| formula | space group | experiment | method | cell volume per atom [Å3/atom] |
|---|---|---|---|---|
| B2 HfCo | Pm-3m | volume 15.84 Å³/atom (diffraction) | AM05 | 15 |
| tetragonal BaTiO3 | P4mm | volume 12.81 Å³/atom (298 K, diffraction) | optB86b-vdW | 13 |